First-principles data

Within r²SCAN, hafnium tin oxide (HfSnO₄) (P4̄m2) (at 3 GPa) is found to have an electron effective mass of 0.32 m₀.
Within r²SCAN, lanthanum aluminum niobium oxide (LaAlNb₂O₈) (C2) is found to have an electron effective mass of 1.09 m₀.
Within revTPSS, O4 Si1 Sn1 (P321) (remark: doubtful: it includes the strain energy of another functional's geometry) is found to have a ΔEf of -2.05 eV/atom.
TiRu₂Al intermetallic (P4/mmm) (ε_[001] = +3%, uniaxial) was studied in r2SCAN+D3(BJ), where its volume equals 13.9 Å^3/atom.
TiNiCu intermetallic (I4mm) (+2% strain along [110], no Poisson relaxation) was studied in PBE, where its calculated band gap Eg equals 0.00 eV.
Measurements on Ba2In2O5 (Ima2) find a volume of 16.97 Å³/atom (diffraction). Within PBE, barium indium oxide (Pmm2) is found to have a volume of 17.6 Å^3/atom.
Within PBEsol, SnGeO4 (P21/c) is found to have a unit cell dimension a of 5.474 Å, a unit cell dimension b of 4.636 Å, a c-axis lattice parameter of 5.487 Å, a crystallographic density Dx of 6.572 g/cm^3, a mean nearest-neighbour distance of 1.919 Å and a conventional-cell β of 112.1 deg.
rutile magnesium difluoride (P4₂/mnm) was studied in PBE, where its ΔE relative to Pa3̄ equals -68.04 meV/atom.
delta1-molybdenum mononitride (+2% strain along [11̄00], no Poisson relaxation) was studied in PBE, where its density of electronic states g(E) within roughly 0.2 eV on either side of the Fermi level equals 0.577 states/eV per atom, its average Fermi velocity equals 5.942 10⁵ m/s, its E_strain equals 7.179 meV/atom and its σ_uniaxial (tensile > 0) equals 11.36 GPa.
Within PBE, AlB2-type vanadium diboride (P6/mmm) is found to have a density of electronic states g(E) within roughly 0.2 eV on either side of the Fermi level of 0.418 states/eV per atom and an average Fermi velocity of 4.777 10⁵ m/s.
CuNi₂AuSn₂ intermetallic (P3̄m1) was studied in PET-OMat-S (machine-learned potential), where its ΔEf equals -0.07 eV/atom.
Within PBE, YScTa2O8 (C2) (+1.5% biaxial strain in the (001) plane) is found to have an E_strain of 3.163 meV/atom and a mean in-plane normal stress in the tension-positive convention of 3.071 GPa.